Calculated properties

At the GGA-PBEsol level, Ti₂V₂Pt (space group #139) (remark: without LO-TO splitting) shows a highest-frequency Γ mode without LO–TO splitting of 309 cm-1. According to GGA-PBEsol, ordered Sc₀.₆Al₀.₄N (space group #139) has a unit-cell parameter a of 3.076 angstrom, a unit-cell parameter c of 21.59 angstrom, a mass density of 4.210 g/cm3 and a mean distance to the closest neighbouring atom of 2.111 angstrom. According to rev-vdW-DF2, CaHfIr (space group #129) has a calculated bandgap energy of 0.00 eV. At the GGA-PBEsol level, Ga2AsSb (space group I-42d) shows a largest normal-mode wavenumber at the simulation cell's Brillouin-zone center of 252.2 cm-1. According to vdW-DF-C09, CaPb2Br2Cl4 (space group Cm) has a calculated bandgap energy of 3.20 eV. At the HSE level, Fe₇Al₂ (space group #164) shows a net magnetic moment μ of 2.13 μB/atom. At the GGA-PBEsol level, LaY₃Sb₂Se₂ (space group #6) shows a cell volume per atom of 26.9 A^3/atom. At the r²SCAN level, molybdenum boron carbide (space group #38) shows a lowest ω_opt(Γ) (< 0 if imaginary) of 200.9 cm-1. At the LDA level, Sn2S3Te (space group C2/m) shows a N(E) within ~0.4 eV of E_F of 0.180 states/eV per atom. At the LDA level, AsSeCl (space group P3m1) (-1.5% biaxial strain in the (0001) plane) shows an energy relative to the unstrained structure of 3.675 meV per atom and a half-trace of the in-plane stress tensor (compression negative) of -1.721 GPa. At the GGA-PBEsol level, hexagonal iron monogermanide (space group #191) shows a net magnetic moment μ of 0.64 μB/atom. Experimentally, FeGe (P213) has a net moment of 0.5 μB/atom (on a bulk sample). At the PBEsol+U+SOC level, MgMn2P2 (space group P-3m1) shows a net magnetic moment μ of 0.42 μB/atom. According to r²SCAN, ScInAlN₃ (space group #156) (uniaxial strain ε = -0.75% along [11̄00]) has a calculated bandgap energy of 2.08 eV. According to r²SCAN, Pb₂ClF₅ (space group #107) has a cell volume per atom of 24.4 A^3/atom. According to SG4, MgAg₂SiTe₄ (space group #121) (-1% biaxial strain parallel to (100)) has an energy relative to the unstrained structure of 0.726 meV per atom and a half-trace of the in-plane stress tensor (compression negative) of -0.379 GPa. According to r²SCAN, CdPtNiZn (space group I-4m2) has a calculated bandgap energy of 0.00 eV. At the rev-vdW-DF2 level, Nb₄AgPd (space group #65) (remark: doubtful: it includes the strain energy of another functional's geometry) shows an alloy formation enthalpy from the Fmmm parent compounds Nb₂Pd and Nb₂Ag of -2.511 meV per atom. At the r²SCAN level, HfPbSi₂O₈ (space group #119) shows a harmonic average of the effective mass of holes over crystal directions of 2.393 m₀. At the r2SCAN+rVV10 level, ordered Zr₀.₅Hf₁.₅AlC (space group #156) shows a cell volume per atom of 16.6 A^3/atom. At the GGA-PBEsol level, Al₄NP₃ (space group #160) shows an electron band mass of 0.18 m₀. At the r²SCAN level, AgScI₄ (space group #82) (under 3 GPa pressure) shows a cell volume per atom of 35.4 A^3/atom. At the r²SCAN level, CaF2-type nickel disilicide shows a N(E) within ~0.2 eV of E_F of 0.272 states/eV per atom, an average v_F of 6.645 10⁵ m/s, a direction-averaged Drude plasma frequency of 5.316 eV and a mean ρ_0 × λ over crystal directions of 13.96 10⁻¹⁶ Ω m². When NiSi2 (Fm-3m) is measured, the plasma energy is 4.6 eV. According to GGA-PBEsol, InGa2Al3N6 (space group P3m1) has a calculated lowest direct band-gap energy E_dir of 1.302 eV. At the r2SCAN0 level, ordered Cd₀.₇₅Hg₀.₂₅Te (space group #160) shows a cell volume per atom of 34.7 A^3/atom. At the MACE-MPA-0 (machine-learned potential) level, LaRhP (space group #109) shows a cell volume per atom of 20.5 A^3/atom. According to GGA-PBEsol, wurtzite beryllium monoxide (space group #186) (+1.8% shear deformation between [0001] and [11̄00]) has a calculated lowest direct band-gap energy E_dir of 7.427 eV. Measurements on unstrained BeO (P63mc) find a band gap of 10.4 eV. At the HSE level, Al₂SnSe (space group #122) (+1% biaxial strain parallel to (110)) shows a calculated bandgap energy of 1.45 eV. At the r2SCAN+D3(BJ)-ATM level, LuAg₂GaS₄ (space group #82) shows a formation energy per atom of -1.03 eV per atom. According to GGA-PBEsol, MgNbNi₂ (space group #123) has a formation energy per atom of -0.16 eV per atom. At the LDA level, MgNiAl₂ (space group #63) shows a N(E) within ~0.2 eV of E_F of 0.346 states/eV per atom. At the LDA level, FeGa₂Se₄ (space group #111) (remark: not the ground state; without LO-TO splitting) shows a highest-frequency Γ mode without LO–TO splitting of 267 cm-1. At the MACE-MPA-0+D3(BJ) (machine-learned potential) level, NaBGeO₄ (space group #82) shows a formation energy per atom of -2.21 eV per atom.